crystal & symmetry & case & functional & remark & mean atomic volume [Å3/atom] & experiment \\
\hline
MgCN2 & R-3m & - & DFT-PBEsol & doubtful: it relaxed to a cell whose proportions differ from the given one's by over 8% & 10.8 & - \\
Zn$_2$SeSF$_2$ & No. 1 & - & DFT-PBEsol & - & 20.3 & - \\
HfMoS$_3$Te & No. 156 & at 2 GPa & r²SCAN+D3(BJ) & - & 20.4 & - \\
In7PAs6 & R3m & at 4 GPa & GFN1-xTB (tight binding) & - & 26.2 & - \\
Zr$_6$AgIn & No. 200 & - & SevenNet-l3i5 (machine-learned potential) & - & 22.2 & - \\
Hf4PtCu & P4/mmm & - & vdW-DF-cx & - & 18.6 & - \\
InGa$_2$N$_2$As & No. 156 & at 15 GPa & DFT-r2SCAN & - & 14.6 & - \\
ZnAlBO$_4$ & No. 82 & +0.8% biaxial strain in the (001) plane & DFT (LDA) & - & 9.9 & - \\
solid hydrogen peroxide (HO) & P41212 & at 6 GPa & MACE-MPA-0+D3(BJ) (machine-learned potential) & - & 6.9 & HO (P41212) at ambient pressure: volume 8.24 Å³/atom (diffraction) \\
YCuAs & No. 194 & - & DFT-PBEsol & - & 18.3 & - \\
Zr$_3$TiS$_8$ & No. 1 & - & PET-OMAD-S (machine-learned potential) & - & 19.2 & - \\
Sn4C3Ge & I-42m & - & PET-MAD-S 1.6 (machine-learned potential) & - & 18.7 & - \\